ScAlRh2 (space group Immm)
functional: LDA
DOS near E_F (about ±0.4 eV): 0.232 states/eV per atom

MgO (magnesium oxide) (space group P3m1, No. 156)
functional: vdW-DF-cx
volume per atom: 12.4 Å³ per atom
experiment: MgO (Fm-3m): volume 9.34 Å³/atom (296 K, diffraction)

Cd4S2SeTe (space group C2/m)
functional: r2SCAN
average nearest-neighbor distance at the 6-coordinate Cd site: 2.843 Å

Zr3Zn (space group Pm-3m)
functional: HSE06
remark: without LO-TO splitting
highest-frequency Γ mode without LO–TO splitting: 170 cm-1

CaPbCl4 (space group P4/mmm)
functional: r2SCAN-L
volume per atom: 26.5 Å³ per atom

ordered GeS0.2Se0.6Te0.2 (space group R3m, No. 160)
functional: PET-OMAD-S (machine-learned potential)
elastic stiffness constant C44: 36.69 GPa
polycrystalline Poisson's ratio ν (Hill average): 0.256
polycrystalline longitudinal sound velocity: 3.693 km s⁻¹
polycrystalline transverse sound velocity: 2.115 km s⁻¹
elastic Debye temperature θ_D: 248.6 K

ordered In0.4Ga0.2Al0.4P (space group R3m, No. 160)
functional: PET-MAD-S 1.6 (machine-learned potential)
lowest q = 0 optical phonon frequency ν_opt (minus sign if imaginary): 44.06 cm-1
lattice thermal conductivity (κ_xx + κ_yy + κ_zz)/3 at room temperature: 31.27 W/(m·K)
lattice contribution to the thermal conductivity normal to the c axis at room temperature: 38.28 W/(m·K)
c-axis κ_lat at room temperature: 17.26 W/(m·K)
κ_l,avg (300 K, no isotope scattering): 31.59 W/(m·K)

c-boron phosphide, (110) plane strained biaxially by -3%
functional: r2SCAN
calculated minimum direct band gap: 3.315 eV
experiment: BP (F-43m): smallest direct gap 4.25 eV (film, photo- and electroreflectance)

AlTe (aluminum monotelluride) (space group C2/m, No. 12)
functional: r2SCAN+D3(BJ)
formation energy: -0.43 eV/atom

Ru3CuAl2 (space group P3m1)
functional: PBEsol
elastic stiffness constant C33: 355.0 GPa
elastic stiffness constant C44: 30.41 GPa
direction-averaged ω_p: 4.207 eV
unscreened plasma energy in the basal plane: 4.625 eV
ω_p ∥ c: 3.211 eV
directionally averaged resistivity–mean free path product: 9.672 10⁻¹⁶ Ω m²

HfCuGa intermetallic (space group P-6m2, No. 187)
functional: PBEsol
incompressibility: 141 GPa

2H-zinc selenide, under uniaxial strain of -0.5% in the [11-20] direction
functional: PBEsol+U
remark: without LO-TO splitting
highest-frequency Γ mode without LO–TO splitting: 214 cm-1
experiment: unstrained ZnSe (zinc blende, F-43m): highest zone-centre phonon 205 cm⁻¹ (powder, 300 K, Raman scattering)

MgLa2SiO6 (space group I4/m, No. 87), (001) plane strained biaxially by +2.4%
functional: r2SCAN
static relative permittivity: 31.0

In7P6Sb (space group R3m), +4.5% shear strain between [1-100] and [11-20]
functional: PET-OMAD-S (machine-learned potential)
lowest q = 0 optical phonon frequency ν_opt (minus sign if imaginary): 25.08 cm-1

Li2ZnSiSe4 (space group I-4, No. 82), in the unit cell of Li2CdSiSe4
functional: PET-MAD-S 1.6 (machine-learned potential)
remark: without LO-TO splitting
highest-frequency Γ mode without LO–TO splitting: 394 cm-1

NbRhSn intermetallic (space group F-43m, No. 216)
functional: QSGW
calculated minimum direct band gap: 1.556 eV

vanadium tantalum niobium carbide VTa2NbC4 (space group P4/mmm, No. 123), in the unit cell of TiTa2NbC4
functional: mBEEF
DOS near E_F (about ±0.2 eV): 0.437 states/eV per atom

W2IrPt intermetallic (space group Cmmm, No. 65)
functional: HSE06
remark: doubtful: it includes the strain energy of another functional's geometry
formation energy: -0.25 eV/atom

Sn4PbGeSi2 (space group Cm)
functional: rev-vdW-DF2
DOS near E_F (about ±0.2 eV): 0.131 states/eV per atom

Mg6Cu2Pd intermetallic (space group P-3m1, No. 164)
functional: r2SCAN+SOC
formation energy: -0.16 eV/atom

ordered AlAs0.6Sb0.4 (space group R3m, No. 160), in the unit cell of Ga5As3Sb2
functional: HSE06
calculated band gap: 1.39 eV

CaCdO2 (space group R-3m)
functional: HSE06
calculated minimum direct band gap: 3.914 eV
experiment: Cd0.5Ca0.5O (alloy, Fm-3m): optical gap 2.83 eV

SrPtAl2 (space group R3m)
functional: PET-OMat-S (machine-learned potential)
formation energy: -0.74 eV/atom

AgSnSb (space group Ima2)
functional: optB88-vdW
volume per atom: 26.0 Å³ per atom

sodium cadmium iridium hydride NaCdIrH6 (space group F-43m, No. 216), at p = 5 GPa
functional: PBEsol
lowest q = 0 optical phonon frequency ν_opt (minus sign if imaginary): 91.25 cm-1

calcium lanthanum chromium oxide CaLa2CrO6 (space group R-3, No. 148)
functional: r2SCAN+rVV10
remark: doubtful: the run may have ended in a false, metastable or unconverged electronic or spin state
DOS near E_F (about ±0.2 eV): 0.529 states/eV per atom
spin polarization P close to the Fermi level: 100 %

LiCuHgSnS4 (space group I-4, No. 82)
functional: r2SCAN+SOC
direction-averaged hole mass m_h (harmonic mean): 0.488 m0

Ac4Se3SCl4 (space group P-43m, No. 215)
functional: EV93
average electron effective mass: 0.77 m0

Al2GaN2As (space group P3m1)
functional: PBEsol
volume per atom: 13.7 Å³ per atom

Zn5S3Te2 (space group R3m)
functional: PBEsol
formation energy: -0.59 eV/atom

gurimite (barium orthovanadate), (0001) plane strained biaxially by -1.5%
functional: r2SCAN
remark: without LO-TO splitting
highest-frequency Γ mode without LO–TO splitting: 872 cm-1

scandium aluminum germanide Sc2Al3Ge (space group R-3m, No. 166)
functional: HISS
DOS near E_F (about ±0.2 eV): 0.237 states/eV per atom
isotropic shear modulus μ (Hill approximation): 77.47 GPa
aggregate Young's modulus Y (VRH): 184.3 GPa
elastic stiffness constant C11: 198.3 GPa
elastic stiffness constant C12: 50.59 GPa
elastic stiffness constant C13: 49.68 GPa